Formula, Space group, System, Method, Remark, Result, measured
Cs₂CrV₄O₁₃, #8, -, PBE+U, -, net spin moment 0.10 μ_B/atom, -
SnGeO4, P21/c, -0.8% biaxial strain in the (001) plane, PBEsol, without LO-TO splitting, top zone-centre optical mode 718 1/cm, -
VHfTaC₃, #164, under uniaxial strain of +1.6% in the [0001] direction, rev-vdW-DF2, -, density of states within about 0.4 eV of the Fermi energy 0.352 states/eV per atom, -
TaMnIrAl, F-43m, -, WC, doubtful, density of states within about 0.2 eV of the Fermi energy 0.035 states/eV per atom, -
PbMgSeTe, #156, at p = 3 GPa, PBEsol, -, volume change -8.062 %, -
gray As, R-3m, -1.2% uniaxial strain along [1-100], PBE+D4, -, strain-induced change in total energy 0.988 meV/atom; axial stress under uniaxial loading (tensile positive) -1.189 GPa, -
LaNi2Sn2, I4/mmm, at 8 GPa, LDA, -, density of states within about 0.2 eV of the Fermi energy 0.744 states/eV per atom, -
PtSe₂, -, "nanosheet, strained +0.75% along both in-plane axes", PBEsol, -, ionization potential 5.73 eV, -
HfZr₂TiO₈, #121, -, PBE, -, CBM effective mass 2.98 m_e, -
Ti₃Hf₂Zr₃Si₈, #25, -, PBE, -, theoretical density 6.135 g/cm3; average nearest-neighbour interatomic distance 2.656 Å; a-axis length 3.795 Å; lattice constant b 7.526 Å; unit-cell parameter c 9.467 Å; average nearest-neighbor distance at the 12-coordinate Zr site 2.959 Å, -
BaSrPb₂O₆, #123, -, r2SCAN, doubtful: it includes the strain energy of another functional's geometry, E_f -1.87 eV per atom, -
WReS₂Se₂, #156, -, PBE, doubtful: it includes the strain energy of another functional's geometry, E_f -0.42 eV per atom, -
MnSn3Te4, Pm-3m, -, r2SCAN, -, net spin moment 0.00 μ_B/atom, -
CSi₁₁, #156, -, PBEsol, -, arithmetic mean of the Voigt and Reuss shear moduli 58.79 GPa; Young's modulus E in the Hill approximation 147.2 GPa; second-order elastic constant C11 171.1 GPa; second-order elastic constant C12 61.64 GPa; second-order elastic constant C13 51.16 GPa; second-order elastic constant C33 222.6 GPa, -
Zn₃Pb₅O₈, #99, -, r2SCAN+rVV10, -, hole conductivity effective mass (directional harmonic mean) 0.779 m_e, -
Janus SnSSe, -, -, rev-vdW-DF2, -, E_f -0.38 eV per atom, -
CuO, #186, -, MACE-MPA-0 (machine-learned potential), doubtful: it relaxed to a cell whose proportions differ from the given one's by over 8%, bulk modulus 133 GPa, -
SrTi₂ZrO₆, #123, at p = 12 GPa, PBEsol, -, volume per atom 10.8 Å^3/atom, -
MgZnSn₂O₆, #146, at the lattice parameters of MgZnGe₂O₆, PBEsol, -, average nearest-neighbour interatomic distance 1.935 Å; average nearest-neighbor distance at the 6-coordinate Sn site 2.020 Å, -
W₂MoS₆, #156, -1.5% isotropic strain within the (0001) plane, r2SCAN+D3(BJ), -, lowest ω_opt(Γ) (< 0 if imaginary) 21.61 1/cm, -
Li₈PbO₆, #148, -, PBE0, -, computed bandgap energy 4.44 eV, -
ScB₃N₄, #44, -, LDA, -, density of states within about 0.2 eV of the Fermi energy 0.189 states/eV per atom, -
SnZnTe₂, -, nanosheet, PBEsol, doubtful, EA 4.05 eV, -
Al₂PSb, #160, -1.6% isotropic strain within the (112̄0) plane, HSE06@PBE, "doubtful: the step to a band edge, which was taken from another method's bands, may not hold here", computed minimum direct band gap 0.956 eV, -
CaSrZr₂O₆, #38, -, HSE06@PBE, -, computed minimum direct band gap 5.866 eV, -
GaSe, P63/mmc, +2% biaxial strain in the (11-20) plane, LDA, -, volume per atom 20.2 Å^3/atom, unstrained GaSe (P-6m2): volume 24.14 Å³/atom (diffraction)
Pt₃Cd₃Sn₂, #25, -, rSCAN, doubtful: it includes the strain energy of another functional's geometry, E_f -0.16 eV per atom, -
Ge2SiN4, R3m, +1.5% biaxial strain in the (0001) plane, PBE0@PBE, -, computed bandgap energy 3.71 eV, -
Fe₃NiN, #221, -, PBEsol, -, theoretical density 7.776 g/cm3; average nearest-neighbour interatomic distance 2.012 Å; a-axis length 3.716 Å; average nearest-neighbor distance at the 12-coordinate Ni site 2.627 Å, "a = 3.79 Å (cubic, 293 K)"
PtIn2, Fm-3m, at 2 GPa, PBEsol, without LO-TO splitting, top zone-centre optical mode 146 1/cm, -
Pd₃Nb₂Se₈, #55, -, PBE0, -, computed minimum direct band gap 1.838 eV, -
MoW₂Se₉, #65, -, LAK, -, computed bandgap energy 0.00 eV, -